With r²SCAN0, we obtain for NaAlGe (No. 129) a formation energy per atom of -0.3 eV atom⁻¹. With vdW-DF-cx, we obtain for YGa$_{2}$ (No. 191) an atomic volume of 20 A^3/atom. When it is measured, the volume is 21.05 Å³/atom (diffraction). Calculations on Cr$_{5}$Ge$_{3}$ (No. 140) with rev-vdW-DF2 yield a length of lattice vector a of 9.279 Å and a lattice constant c of 4.687 Å. In the lab, Cr5Ge3 (I4/mcm) shows a = 9.427, c = 4.786 Å (D8m). With revPBE, we obtain for terbium iron garnet (TbIG) a formation energy per atom of -2.0 eV atom⁻¹. Calculations on spinel manganous ferrite (No. 227) with DFT-PBE yield a length of lattice vector a of 8.448 Å. Measurements on it find a = 8.51 Å. Calculations on BaPd(IO$_{3}$)$_{4}$ (No. 1) with r²SCAN+rVV10 yield an atomic volume of 16 A^3/atom. When it is measured, the volume is 16.60 Å³/atom (293 K, diffraction). With r²SCAN0, we obtain for calcium gadolinium oxoborate (No. 8) an atomic volume of 12 A^3/atom. Experimentally, Ca4GdO(BO3)3 (Cm) has a volume of 12.49 Å³/atom (diffraction). Calculations on CsCl-type nickel monoaluminide with RPBE yield a shear modulus of a randomly oriented polycrystal of 69.0 GPa, a Young's modulus of a randomly oriented polycrystal of 180 GPa, a polycrystalline Poisson's ratio ν of 0.301, a C$_{11}$ of 196 GPa, a C$_{12}$ of 128 GPa and a C$_{13}$ of 128 GPa. As measured, it has a shear modulus of 71.5 GPa (polycrystal, 295 K), a Young's modulus of 206 GPa (B2), a Poisson's ratio of 0.307, a C11 of 204.6 GPa (single crystal) and a C12 of 143.2 GPa (B2). With LAK, we obtain for Mg2Cu (Fddd) an atomic volume of 18 A^3/atom. Experiment gives it a volume of 18.22 Å³/atom (diffraction). Calculations on ZrAu2 (I4/mmm) with MS2 yield a formation energy per atom of -0.7 eV atom⁻¹. Calculations on MgNi3C (Pm-3m) with revPBE+D3 yield a formation energy per atom of -0.1 eV atom⁻¹. Calculations on orthorhombic diantimony triselenide (No. 62) with DFT-PBEsol yield a longitudinal wave velocity v$_{l}$ of 2.79 km s⁻¹, a shear sound velocity of 1.52 km s⁻¹ and a Debye temperature T$_{D}$ of 163 K. When Sb2Se3 (Pnma) is measured, the Debye temperature is 240 K (80 K).